First-principles data

With r2SCAN with HSE06 band edges, we obtain for Tm on Sc's site in RbBaScSi3O9 [P21/c] (in the growth that favours it most) an E<sub>form</sub> (E<sub>F</sub> at midgap) of -0.06 eV. Calculations on a native Bi interstitial in orthorhombic BIBO with r2SCAN with HSE06 band edges yield a (3+/+) transition level above the valence band of 3.12 eV, a (3+/+) transition level below the conduction band of 2.25 eV, a (+/0) donor level above the valence band of 4.49 eV, a (+/0) donor level below the conduction band of 0.88 eV, a (0/−) acceptor level above the valence band of 5.18 eV and a (0/−) acceptor level below the conduction band of 0.19 eV. With r2SCAN+U, we obtain for Fe<sub>9</sub>Ca<sub>4</sub>O<sub>17</sub> [P1] a magnetic moment per atom of 0.00 μB/atom. Calculations on Ru on the W site in tungstenite (tungsten(IV) sulfide) [P6<sub>3</sub>/mmc] with HSE06 yield a zero-phonon energy for electron capture at a centre of charge +1 of 1.24 eV, a lattice reorganization energy λ (e⁻ capture, initial q = +1) of 0.20 eV, a mean phonon energy E<sub>ph</sub> for capture of an electron by the +1 charge state of 20 meV, a lower limit on the Huang–Rhys factor for electron capture by a center of charge +1 of 10.4, a classical barrier for nonradiative electron capture in the +1 charge state of 1.31 eV and a luminescence peak if a centre of charge +1 captures an electron radiatively of 1.03 eV. With r2SCAN+U+rVV10, we obtain for nickel(IV) oxide (NiO<sub>2</sub>) [P6<sub>3</sub>mc] a monolayer thickness between outermost atomic centers of 1.89 Å, a layer strain upon isolation from the bulk of -0.2 %, a layer-to-layer distance in the crystal of 4.35 Å and a distance of closest approach between atoms of different layers of 2.94 Å. With r2SCAN+rVV10 with HSE06 band edges, we obtain for Li on Zn's site in ZnIn2Se2S2 [P1] (remark: further charges may be stable) a zero-phonon energy for electron capture at a centre of charge 0 of 1.77 eV, a lattice reorganization energy λ (e⁻ capture, initial q = 0) of 0.41 eV, a mean phonon energy E<sub>ph</sub> for capture of an electron by the 0 charge state of 24 meV, a lower limit on the Huang–Rhys factor for electron capture by a center of charge 0 of 17.5, a classical barrier for nonradiative electron capture in the 0 charge state of 1.11 eV and a luminescence peak if a centre of charge 0 captures an electron radiatively of 1.36 eV. Calculations on an O vacancy in TeOF<sub>2</sub> [P2<sub>1</sub>] (site 2a: 0.2 0.54 0.94) with DD-RSH-CAM yield a (2+/0) transition level above the valence band of 4.14 eV and a (2+/0) transition level below the conduction band of 3.32 eV. With HSE06, we obtain for Zn on Si's site next to interstitial Cu in diamond cubic Si [Fd-3m] (remark: another spin is within 0.1 eV) a net spin moment at charge +1 of 2 Bohr magnetons. With DD-RSH-CAM, we obtain for a native Se interstitial in chalcopyrite CGSe a (+/0) donor level above the valence band of 0.54 eV and a (+/0) donor level below the conduction band of 1.46 eV. Calculations on the (101) GaIn<sub>3</sub>Sb<sub>4</sub> surface [I-42m] (terminated by a half-occupied layer of In over Sb) with r2SCAN+rVV10 yield a mean in-plane tensile surface stress of 1.7 N/m. Calculations on Ge vacancy in Cu2CdGeSe2S2 [Fmm2] with r2SCAN with HSE06 band edges yield a (2+/+) double donor level above the valence band of 0.44 eV and a (2+/+) double donor level below the conduction band of 0.78 eV. With r2SCAN+U+rVV10, we obtain for manganous bromide (MnBr<sub>2</sub>) [P-3m1] a calculated E<sub>g</sub> (monolayer) of 3.52 eV and a calculated minimum spin-conserving direct band gap of the monolayer of 4.27 eV. With HSE06, we obtain for the (100) surface of In2TeSe4 [I4/m] (ending in Se over Se and In2Te, from the bulk band edges) an ionization potential of 6.60 eV. With r2SCAN, we obtain for the (023) Ti<sub>2</sub>AlO<sub>5</sub> surface [Cmcm] (terminated by O over 2 O) an electron work function of 3.58 eV. Calculations on a native F interstitial in Ba<sub>3</sub>NF<sub>3</sub> [P2<sub>1</sub>/m] with r2SCAN with HSE06 band edges (remark: further charges may be stable) yield an unpaired electron number in the q = 0 state of 1 and an unpaired electron number in the q = -1 state of 0.00. With r2SCAN, we obtain for Al<sub>2</sub>Ti [I4<sub>1</sub>/amd] a mean atomic volume of 15.7 Å3/atom. Measurements on Al2Ti (Cmmm) find a volume of 16.09 Å³/atom (diffraction).